First-principles data

Compound	Case	Method	Volume [Å³ per atom]	expt.
alpha-Si₃N₄	under biaxial strain of +1.5% in the (112̄0) plane	DFT-PBEsol	10.7	unstrained Si3N4 (P31c): volume 10.49 Å³/atom (diffraction)